Al3PtNbTi in Amm2, #38 by HSEsol -> density of states within about 0.2 eV of the Fermi level 0.399 states/eV per atom
Na3SbTe3 in R3m by PBEsol (remark: without LO-TO splitting) -> highest zone-center phonon frequency 175 cm-1
Cu2AlBSe4 in I-4 by PET-MAD-S 1.6 (machine-learned potential) -> volume 19.2 Å³/atom
TiCrSi3C5 in P3m1, #156 by N12 -> largest spin moment on one atom 1.877 μB
Cu2LuLaO2Se2 in P4mm, #99, uniaxially strained by -2.4% along [100] by PBEsol (remark: doubtful) -> mean electronic relative permittivity 8.584, long-wavelength refractive index (mean over directions) 2.930
Sr2Ca2SbBiO in I4mm, #107, uniaxially strained by -2% along [001] by HSE06 -> calculated smallest direct gap 1.532 eV
Pt3SeS5 in R3 by optB88-vdW -> volume 19.8 Å³/atom
AlYLaAg in F-43m, #216 by PBEsol -> elastic constant C44 32.07 GPa, Drude plasma energy (mean over directions) 1.894 eV, resistivity times mean free path, ρλ (mean over directions) 32.45 10⁻¹⁶ Ω m², Poisson's ratio (Hill average) 0.348, longitudinal speed of sound in a polycrystal 3.858 km/s, transverse speed of sound in a polycrystal 1.865 km/s
AlB2-type Zn2Sc by r2SCAN -> formation energy -0.42 eV/atom
CdHg6Se7 in R3m by r2SCAN -> volume 29.4 Å³/atom
w-BAs, uniaxially strained by -4.5% along [0001] by WC -> energy relative to the unstrained cell 35.16 meV/atom, uniaxial stress, positive in tension -18.94 GPa
SnAu2Ag2Sb in P4mm, #99 by TPSS (remark: doubtful: it includes the strain energy of another functional's geometry) -> energy of mixing from Ag4SnSb and Au4SnSb in the P4mm structure -50.35 meV/atom
GaB2P3 in P3m1, #156, at p = 4 GPa by PBEsol -> lowest optical phonon at the zone centre (negative if imaginary) 101.6 cm⁻¹
tetragonal PdO in P42/mmc, +1% uniaxial strain along [001] by LAK -> volume 13.3 Å³/atom; vs experiment: unstrained PdO (P42/mmc): volume = 12.23 Å³/atom (diffraction)
Ga3InAsSb3 in Cm, #8 by PBEsol -> volume 22.7 Å³/atom
MgMnAl in Pmmm by MACE-MPA-0 (machine-learned potential) -> highest zone-centre vibration of the computed cell 342.8 cm⁻¹